RbLi5Sb2 [R-3m] by r²SCAN => bulk modulus 23 GPa
EuFe2As2 [I4/mmm] by r²SCAN => bulk modulus 62 GPa [experiment: bulk modulus = 39.3 GPa (tetragonal, powder, 300 K, high-pressure XRD)]
Tm3Sc4S8 [R-3m] by GGA-PBE => bulk modulus 86 GPa
RbSbTeO6 [Imma] by r²SCAN => bulk modulus 127 GPa
EuIr2GeAs [P4/nmm] by r²SCAN => bulk modulus 106 GPa
FeNiAl2 [Fm-3m], ISPIN = 1 by r²SCAN => bulk modulus 189 GPa
LaAu3 [Cmcm] by r²SCAN => bulk modulus 100 GPa
ThFe2Ge2 [I4/mmm], ISPIN = 1 by r²SCAN => bulk modulus 152 GPa
Eu3SiO [Pm-3m] by r²SCAN => bulk modulus 61 GPa
Lu2Ni2Pb [P4/mbm], ISPIN = 1 by r²SCAN => bulk modulus 94 GPa
Ac2Ni2Sn [Immm] by r²SCAN => bulk modulus 65 GPa
CeHfF7 [P21] by r²SCAN => bulk modulus 47 GPa